DFT results

Q: What does DD-r2SCANH give for WSSe in P-6m2, no. 187 (+2.4% shear strain between [1-100] and [0001])?
A: The calculated band gap Eg is 1.41 eV.
In the lab, WSSe (P3m1) shows an optical gap of 1.9 eV (film, 1 layer, 0 K, photoluminescence).

Task: estimate the TASK result for PbBr2 (lead bromide) in Pnma, no. 62 (on the lattice of PbCl2).
Answer: calculated band gap Eg 4.26 eV